bismuth aluminum fluoride BiAlF6 (R-3), 16 GPa / hybrid DFT (HSE06) (remark: without LO-TO splitting) / highest zone-center phonon frequency: 650 cm⁻¹
Ba1 Ca1 Fe1 O5 Sr1 (Imm2), 4 GPa / DFT (r2SCAN) (remark: doubtful; without LO-TO splitting) / highest zone-center phonon frequency: 592 cm⁻¹
Cu1 O2 S1 Si1 (Pmc21), 4 GPa / rVV10 (remark: without LO-TO splitting) / highest zone-center phonon frequency: 915 cm⁻¹
Nb1 Sb1 Si1 (P4/nmm) / optB88-vdW (remark: without LO-TO splitting) / highest zone-center phonon frequency: 361 cm⁻¹
Cd2Mg2S3Se (R3m) / DFT-PBEsol (remark: without LO-TO splitting) / highest zone-center phonon frequency: 367 cm⁻¹
L12 TaCo3, (111) biaxial strain, ε = +0.8% / EAM (force field) (remark: without LO-TO splitting) / highest zone-center phonon frequency: 281 cm⁻¹
La-Sc-Ni-Sn compound LaScNi2Sn2 (P-3m1), 1 GPa / hybrid DFT (HSE06) (remark: without LO-TO splitting) / highest zone-center phonon frequency: 237 cm⁻¹
Ca-Pd-Sn compound CaPdSn (P4/nmm), using the CaNiSn cell parameters / DFT (r2SCAN) (remark: without LO-TO splitting) / highest zone-center phonon frequency: 215 cm⁻¹
Ti5Te (Cmmm), at 16 GPa / PET-OMAD-S (machine-learned potential) (remark: without LO-TO splitting) / highest zone-center phonon frequency: 316 cm⁻¹
Mo-Pd compound MoPd8 (I4/mmm) / DFT-PBEsol (remark: without LO-TO splitting) / highest zone-center phonon frequency: 220 cm⁻¹
Bi2 S2 Se1 (R-3m), +1.6% axial strain in the [1-100] direction / rVV10 (remark: without LO-TO splitting) / highest zone-center phonon frequency: 238 cm⁻¹
CsPbO6I (P312) / DFT (r2SCAN) (remark: without LO-TO splitting) / highest zone-center phonon frequency: 670 cm⁻¹
MnRh2Al3 (P4/mmm) / DFT-PBEsol (remark: without LO-TO splitting) / highest zone-center phonon frequency: 408 cm⁻¹
magnesium aluminium oxide spinel, -1.2% axial strain in the [111] direction / DFT-PBEsol (remark: without LO-TO splitting) / highest zone-center phonon frequency: 748 cm⁻¹ [measured: unstrained MgAl2O4 (cubic spinel, Fd-3m): highest zone-centre phonon 768 cm⁻¹ (single crystal, confocal Raman)]
potassium zirconium tungsten oxide K2ZrWO6 (Fm-3m) / DFT (r2SCAN) (remark: without LO-TO splitting) / highest zone-center phonon frequency: 914 cm⁻¹
MgCdZn2S4 (P-42m), +2% biaxial strain in the (001) plane, other dimensions held / hybrid DFT (HSE06) (remark: without LO-TO splitting) / highest zone-center phonon frequency: 325 cm⁻¹
S1 Se1 Si1 (C2/m) / r²SCAN+D3(BJ) (remark: without LO-TO splitting) / highest zone-center phonon frequency: 577 cm⁻¹
LiScO2 (I41/amd) / DFT-PBEsol (remark: without LO-TO splitting) / highest zone-center phonon frequency: 512 cm⁻¹
L12 Ni3Ge, +1.6% axial strain in the [111] direction / DFT (r2SCAN) (remark: without LO-TO splitting) / highest zone-center phonon frequency: 298 cm⁻¹
Zr-V-Mo compound Zr2VMo2 (R-3m), using the Ti2VMo2 cell parameters / DFT-PBEsol (remark: without LO-TO splitting) / highest zone-center phonon frequency: 286 cm⁻¹
mercury zinc telluride Hg3ZnTe4 (Amm2), 2 GPa / Stillinger-Weber (force field) (remark: without LO-TO splitting) / highest zone-center phonon frequency: 264 cm⁻¹
Mn-Ru-Pd-Al compound MnRuPdAl (F-43m), using the MnRuNiAl cell parameters / PET-OMat-S (machine-learned potential) (remark: without LO-TO splitting) / highest zone-center phonon frequency: 334 cm⁻¹
Al1 As2 In3 Sb2 (C2), 1 GPa / DFT (r2SCAN) (remark: without LO-TO splitting) / highest zone-center phonon frequency: 341 cm⁻¹
Ca1 Ge1 O6 Se1 (P312) / DFT (r2SCAN) (remark: without LO-TO splitting) / highest zone-center phonon frequency: 740 cm⁻¹
Ca2SeH2 (I4/mmm), on the lattice of Sr2SeH2 / PET-OMAD-S (machine-learned potential) (remark: without LO-TO splitting) / highest zone-center phonon frequency: 823 cm⁻¹
Ta4AgPd5 (Cmmm) / DFT (r2SCAN) (remark: without LO-TO splitting) / highest zone-center phonon frequency: 197 cm⁻¹
Ru-Cu-Al compound RuCu3Al2 (Cmmm), using the NiCu3Al2 cell parameters / DFT-PBEsol (remark: without LO-TO splitting) / highest zone-center phonon frequency: 374 cm⁻¹
Cd5 S3 Se1 Te2 Zn1 (Cm), (010) biaxial strain, ε = -2% / hybrid DFT (HSE06) (remark: without LO-TO splitting) / highest zone-center phonon frequency: 299 cm⁻¹
yttrium rhodium aluminum germanide Y3RhAl3Ge2 (P-62m) / DFT-PBEsol (remark: without LO-TO splitting) / highest zone-center phonon frequency: 344 cm⁻¹
strontium monoaluminate (SrAl2O4) (C2), (010) biaxial strain, ε = +1.5% / DFT (r2SCAN) (remark: without LO-TO splitting) / highest zone-center phonon frequency: 913 cm⁻¹
Ag4CaP2 (R-3m) / DFT (r2SCAN) (remark: without LO-TO splitting) / highest zone-center phonon frequency: 223 cm⁻¹
lanthanum iron germanide LaFe2Ge2 (I4/mmm) / GAM (remark: without LO-TO splitting) / highest zone-center phonon frequency: 314 cm⁻¹